First-principles data

r²SCAN+rVV10 run on SbS2 (C2/m) finished: cell volume per atom = 24 Å³ per atom
r²SCAN run on Pr3Ru2Ge2 (Pbcm) finished: ρ = 8.07 g/cm³, formation energy with respect to competing phases = 11 meV/atom, density of states at the Fermi level = 0.36 per eV per atom
r²SCAN run on Pd5AuIn3 (P63/mcm), (10-10) facet finished: adsorption energy of intact H2O (r²SCAN) = -0.38 eV
HSE06 run on ReTe2Cl4 (I-4) finished: computed smallest direct gap = 3.06 eV
r²SCAN run on Nb5AlC2 (Immm) finished: K_0 = 206 GPa
r²SCAN+rVV10 run on AgHg2AlTe4 (I-42m) finished: elongation of the equilibrium morphology = 1, Wulff shape flatness = 1.32, fraction of the Wulff shape covered by the predominant {hkl} family = 49 %, area-weighted mean surface energy from the Wulff construction = 0.31 J/m², ΔE_f (5 nm particle) = -0.194 eV/atom, degree of sphericity of the equilibrium crystal habit = 0.90
r²SCAN run on PdIrO4 (P2/m), (10-2) surface finished: surface energy per unit area = 1.3 J/m²
r²SCAN+rVV10 run on ordered W0.625Mo0.375 (P4/mmm) finished: magnetic moment per atom = 0.0 μB/atom
r²SCAN run on CaSi2B2O8 (P-1) (remark: without LO-TO splitting) finished: highest phonon wavenumber at q = 0 (without LO–TO splitting) = 1226 cm^-1 [measured: CaSi2B2O8 (Pnma): highest zone-centre phonon 1175 cm⁻¹ (Raman)]
r²SCAN run on Sc2MnNi3 (P63/mmc) finished: magnetic moment per atom = 0.6 μB/atom
r²SCAN run on Hf5C4N (Immm) finished: surface energy for the energetically favored orientation and termination = 1.80 J/m², work function of the most stable termination of the lowest-energy surface = 3.41 eV
r²SCAN+rVV10 run on K2Pd2Sb (R-3m) finished: ΔE_f = -0.3 eV/atom
r²SCAN run on RhPd (R-3m) finished: rigidity modulus = 86 GPa, modulus of elasticity in tension = 229 GPa
r²SCAN run on Ta5Al3C (P63/mcm), (11-20) facet finished: surface energy per unit area = 2.5 J/m²
r²SCAN+rVV10 run on Ga2SiTe (I-42d), N in an interstitial position (N(i)) (remark: with the framework broken) finished: E_bind (single N interstitial) = -1.02 eV
r²SCAN run on Ti5Sn4 (P63/mcm) finished: cell volume per atom = 19 Å³ per atom
HSE06 run on Y15Ag16SbSe32 (P1) finished: ΔE_f = -1.3 eV/atom
r²SCAN+rVV10 run on PdGeTe4 (P2/m) finished: ρ = 7.45 g/cm³, formation energy with respect to competing phases = 22 meV/atom, cohesive energy = 3.24 eV/atom, density of states at the Fermi level = 0.42 per eV per atom
r²SCAN run on monazite-type CaSO4 (P21/c) finished: rigidity modulus = 38 GPa, modulus of elasticity in tension = 97 GPa [measured: CaSO4 (anhydrite, Cmcm): shear modulus 29.1 GPa (isotropic polycrystalline average), Young's modulus 79 GPa]
r²SCAN+rVV10 run on Co2Ni5 (C2/c) finished: K_0 = 230 GPa
r²SCAN run on NiAs-type ScTe finished: rigidity modulus = 37 GPa, modulus of elasticity in tension = 94 GPa
r²SCAN+rVV10 run on Hg2CdTe2S (Cmc21), neutral Hg vacancy finished: net moment change per monovacancy (ΔM_vac) = 0.00 Bohr magnetons
r²SCAN run on La3SnO6 (R-3) finished: ρ = 5.99 g/cm³, formation energy with respect to competing phases = 104 meV/atom, cohesive energy = 6.34 eV/atom
HSE06 run on CsLaCdS3 (Cmcm) finished: computed band gap = 3.6 eV
r²SCAN run on La2SnO5 (Pnma), neutral O vacancy, O-rich finished: formation energy E_f = 3.4 eV
HSE06 with spin-orbit coupling where it matters, averaged at 300 K, over all directions run on HgBeTe2 (I-42d) finished: direction-averaged hole mass from HSE06 = 0.44 m_e
HSE06, as a correction to r²SCAN run on Y3ScO6 (Ia-3), (111) facet, against: InP finished: ionisation energy calculated with HSE06 = 6.89 eV, electron affinity (EA) from the HSE06 hybrid functional = 1.53 eV
r²SCAN run on Ti4SiN2 (P63/mmc), (10-11) facet finished: electron work function = 3.7 eV
HSE06 run on CdGeO3 ilmenite finished: computed smallest direct gap = 3.59 eV
r²SCAN run on CeCu3Mn4O12 (Im-3) (remark: the magnetic order is undecided) finished: maximum magnetic moment on an individual atom = 2.83 Bohr magnetons, J_s = 0.61 T, abs((N_↑ − N_↓)/(N_↑ + N_↓)) at E_F = 3 %, ferromagnetic stabilization energy relative to the lowest competing magnetic order = -85 meV per magnetic atom
r²SCAN run on NaAg7Cr8Hf8S32 (Fmm2) finished: maximum magnetic moment on an individual atom = 2.79 Bohr magnetons, J_s = 0.00 T, ferromagnetic stabilization energy relative to the lowest competing magnetic order = -8 meV per magnetic atom
r²SCAN run on Hf12O23 (Pmm2), no spin finished: ΔE_f = -3.7 eV/atom